Calculated properties

We ran r2SCAN meta-GGA on B33 HfPt and found that its smallest principal value of the phonon-limited resistivity tensor at 300 K is 13.91 μΩ cm. When Ba₈HfSn₇O₂₄ [R-3m, no. 166] is calculated with r2SCAN meta-GGA, the magnetic moment is 0.00 Bohr magnetons per atom. When PbSnI₄ [P2/m, no. 10] is calculated with r²SCAN, averaged at 300 K, the avg. m_h* is 1.08 m_e. We ran r²SCAN+rVV10 on ZrTeI [Pmmn, no. 59] and found that its IP of the freestanding monolayer is 4.59 eV, its work function difference ΔΦ between the two faces of a free-standing layer is 0.00 eV, its calculated bandgap difference ΔE_g (isolated layer minus bulk crystal) is 0.00 eV, its total magnetic moment per area of an isolated single layer is 0 μB per nm² and its area-normalized exfoliation energy is 18.1 meV Å⁻². We ran HSE06+D3 on potassium fluorogermanate [P-3m1, no. 164] and found that its magnetic moment is 0.00 Bohr magnetons per atom. We ran r²SCAN+rVV10 on WI₄F₂ [I4/m, no. 87] and found that its atomic volume is 29.6 Å3/atom. When C15b YbCu₄In is calculated with r2SCAN meta-GGA, the atomic volume is 15.3 Å3/atom. In experiments on it, the volume is 15.28 Å³/atom (diffraction). We ran r2SCAN meta-GGA on RaAcPt₂ [I4₁/amd, no. 141] and found that its atomic volume is 32.1 Å3/atom. When triiron nitride [C222₁, no. 20] is calculated with r2SCAN meta-GGA, the √⟨v_F²⟩ is 2.27 10⁵ m/s and the ω_p²(majority spin) − ω_p²(minority spin) is 0.0 eV². When EuS2 [I4/mcm] is calculated with r2SCAN meta-GGA (remark: the magnetic order is undecided), the magnetic moment is 2.33 Bohr magnetons per atom. We ran r2SCAN meta-GGA on CdZnSi₂O₆ [C2/c, no. 15] and found that its m_e* is 0.41 m_e. We ran r²SCAN, averaged at 300 K on TaNbS₈ [Cc, no. 9] and found that its avg. m_h* is 0.90 m_e.